Te2SO7 (Pmn21): calculated and measured properties

### Volume
| source | value | notes |
|---|---|---|
| measured | 14.33 Å³/atom | diffraction |
| measured | 14.33 Å³/atom | diffraction |
| the learned potential PET-MAD, at its own relaxed structure and not DFT's | 14.78 Å³/atom | calculated |
| DFT-PBE | 15.66 Å³/atom | calculated |
| DFT-r2SCAN | 14.8 Å³/atom | calculated |
| HSE06+D3 | 14.14 Å³/atom | calculated |
| r2SCAN+D4 | 14.39 Å³/atom | calculated |
| r2SCAN+rVV10 | 14.24 Å³/atom | calculated |

### Density
| source | value | notes |
|---|---|---|
| measured | 4.61 g/cm³ | calculated from X-ray cell |
| DFT-PBE | 4.23 g/cm³ | calculated |
| r2SCAN+D4 | 4.61 g/cm³ | calculated |
| HSE06+D3 | 4.69 g/cm³ | calculated |
| r2SCAN+rVV10 | 4.65 g/cm³ | calculated |
| DFT-r2SCAN | 4.48 g/cm³ | calculated |